Simulation summary

Crystal & Space group & System & Method & Remark & Result & experiment \\
\hline
cubic VZn2O4 & Fd-3m & - & BEEF-vdW & - & largest spin moment on one atom 0.988 μB & - \\
(110)-oriented monoclinic Ni5V surface & C2/m & 9.4 Å thick & DFT (PBEsol) & - & surface energy 2.94 J/m2 & - \\
Sr5N2S2 & C2/m & (010) surface, 9.7 Å film & DFT-LDA & - & ionization energy 3.28 eV & - \\
Ag3Te & I4/mmm & (100) surface, 4.3 Å film & EV93 & - & ionization energy 3.56 eV & - \\
(100)-oriented monoclinic Mo2Nb6Ta surface & C2/m & 14.6 Å thick & r2SCAN+SOC & - & density of states within about 0.2 eV of the Fermi level 1.006 states/eV per atom & - \\
monoclinic GeSi7 & C2/m & neutral native silicon interstitial (Si_i), 48-site supercell, μ_Ge at the Ge-rich limit & DFT (r2SCAN) & doubtful: it includes the strain energy of another functional's geometry & formation energy 4.21 eV & - \\
Mg2SnGe2O8 & C2/m & - & hybrid DFT (HSE06) & doubtful: the cell and its end members may not have kept one structure & energy of mixing from Mg2Ge3O8 and Mg2Sn3O8 in the C2/m structure 23.95 meV/atom & - \\
monoclinic V5S8 & C2/m & nickel dopant on a vanadium site (Ni_V) (site 1 of 3), 1/10 substitution & PET-OMat-S (machine-learned potential) & - & substitution energy 1.54 eV & - \\
Bi5Sb7 & - & (010) film, about 13 Å thick ({11-20} on the underlying hexagonal axes) & DFT (PBEsol) & - & lattice constant a 7.617 Å; lattice constant b 8.020 Å; mean distance to the nearest neighbour 2.960 Å; height between the outermost atoms 11.34 Å & - \\
tetragonal Rh3RuHf4 & I4/mmm & - & DFT (PBEsol) & - & volume 16.8 Å³/atom & - \\
cubic Co7Zr4Ge6 & Im-3m & cadmium dopant on a zirconium site (Cd_Zr), 1/8 substitution & DFT-LDA & - & density of states within about 0.4 eV of the Fermi level 0.515 states/eV per atom & - \\
tetragonal In4CuPd15 & P4/mmm & neutral vacant indium site (Va_In) (site 2 of 2), 40 atoms/cell & DFT (PBEsol) & - & density of states within about 0.4 eV of the Fermi level 0.886 states/eV per atom & - \\
RuPt4NiGe4 & Amm2 & neutral Pt vacancy (site 2 of 2), 30-atom cell, from the pure elements & r2SCAN+rVV10 & - & formation energy 1.29 eV & - \\
(100)-oriented tetragonal AlZn2AgSe4 surface & I-42m & 8.6 Å thick & HISS & doubtful: it includes the strain energy of another functional's geometry & surface energy 0.64 J/m2 & - \\
monoclinic Ta2NiSe6 & C2/m & freestanding sheet, 1-layer-thick film & rVV10 & - & work function 5.26 eV & - \\
Ba2Cu4Zn5 & C2/m & (100) surface, 5.1 Å film & hybrid DFT (HSE06) & - & density of states within about 0.2 eV of the Fermi level 0.518 states/eV per atom & - \\
Ta8Pd & - & (100) film, about 10 Å thick, with V for the outermost Ta & DFT (PBEsol) & - & computed band gap 0.00 eV & - \\
Hf5Ru4Co & P4/mmm & - & DFT-LDA & doubtful: it includes the strain energy of another functional's geometry & formation energy -0.69 eV/atom & - \\
(001)-oriented tetragonal Sn4S5 surface & I4/m & 11.1 Å thick & hybrid DFT (HSE06) & doubtful: it includes the strain energy of another functional's geometry & surface energy 0.16 J/m2 & - \\
(110)-oriented tetragonal Pt3Rh2 surface & I4/mmm & 3.9 Å thick & r2SCAN+SOC & doubtful & density of states within about 0.2 eV of the Fermi level 1.609 states/eV per atom & - \\
α-TeO2 & P41212 & - & optB88-vdW & - & computed widest gap near the Fermi level 2.698 eV; computed gap between filled and empty levels 2.698 eV & optical gap 3.75 eV (α) \\
monoclinic Mo2W3S7Se3 & Cm & - & rVV10 & - & lowest optical phonon at the zone centre (negative if imaginary) 53.82 cm⁻¹ & - \\
trigonal PbI2 & P3m1 & freestanding sheet, thickness of 3 layers & DFT (r2SCAN) & - & computed smallest direct gap 2.767 eV & PbI2 (R-3m): band gap 2.8 eV (film, 2 layers, scanning tunnelling spectroscopy) \\
orthorhombic GdTe3 & Cmcm & freestanding sheet, 1-layer-thick film & HSE06+D3(BJ) & - & net magnetic moment 1.75 μB/atom & - \\
trigonal AlNiRu2Ti2 & P3m1 & neutral aluminum antisite on the titanium site (Al_Ti) (next to 3 Al, 3 Ni, 5 Ru and 3 Ti), 36 atoms/cell & DFT (r2SCAN) & - & density of states within about 0.4 eV of the Fermi level 0.648 states/eV per atom & - \\
(101)-oriented tetragonal Cr2B surface & - & 8.1 Å thick & MACE-MPA-0 (machine-learned potential) & - & surface energy 3.21 J/m2 & - \\
tetragonal CuPd5Re2 & I4/mmm & - & SevenNet-l3i5 (machine-learned potential) & - & volume 14.9 Å³/atom & - \\
β-Co2As2O7 & C2/m & - & hybrid DFT (HSE06) & - & computed band gap 3.63 eV & - \\
CaIn2SnO6 & R3 & neutral F interstitial, 30-atom cell & DFT (r2SCAN) & - & net spin moment of the cell 0.997 μB; largest spin moment on one atom 0.201 μB & - \\
triclinic Pb7S3Se3Te & P1 & neutral vacant selenium site (Va_Se) (site 2 of 3), relative to the pure elements, supercell of 28 atoms & DFT (PBEsol) & - & formation energy 2.23 eV & - \\
CdHg2SeTe2 & Cmc21 & (100) surface, 6.7 Å film & DFT (PBEsol) & - & electron affinity 4.12 eV & - \\
monoclinic Ru2CaS4O2 & C2 & - & SOGGA & doubtful: it includes the strain energy of another functional's geometry & energy of mixing from CaRu2O6 and CaRu2S6 in the P-31m structure 122.0 meV/atom & - \\